Calculated properties

When Ni5ZnAl2 (Pbam) is calculated with r2SCAN+rVV10, the K0 is 194 GPa. We ran r²SCAN on rock-salt rubidium bromide (Fm-3m) and found that its K0 is 14 GPa. Experiment gives it a bulk modulus of 13 GPa (NaCl structure, 298 K, adiabatic). We ran r2SCAN+rVV10 on LiY3Te4 (I4/mmm) and found that its K0 is 58 GPa. When SrPtCd4 (P-6m2) is calculated with r²SCAN, the K0 is 65 GPa. When KTa2Se4 (Pm) is calculated with r2SCAN+rVV10, the K0 is 41 GPa. We ran r2SCAN+U on titanium(IV) oxide(H) and found that its K0 is 116 GPa. In the lab, TiO2 (rutile, P42/mnm) shows a bulk modulus of 211 GPa. When chromic fluoride (R-3c) is calculated with r2SCAN+U, the K0 is 41 GPa. In the lab, it shows a bulk modulus of 29.2 GPa. We ran r²SCAN on La2Pt2O7 (Fd-3m) and found that its K0 is 187 GPa. When Hf4BN2 (C2/m) is calculated with r²SCAN, the K0 is 191 GPa. We ran r2SCAN+rVV10 on Mg5SbI4 (I4/m) and found that its K0 is 26 GPa. When Cu2In2Se3S (C2) is calculated with r2SCAN+rVV10, the K0 is 67 GPa. When AuCu3-type lanthanum tristannide is calculated with r2SCAN+rVV10, the K0 is 62 GPa. Experiment gives it a bulk modulus of 51.5 GPa (295 K, from elastic constants of the neutron phonon dispersion).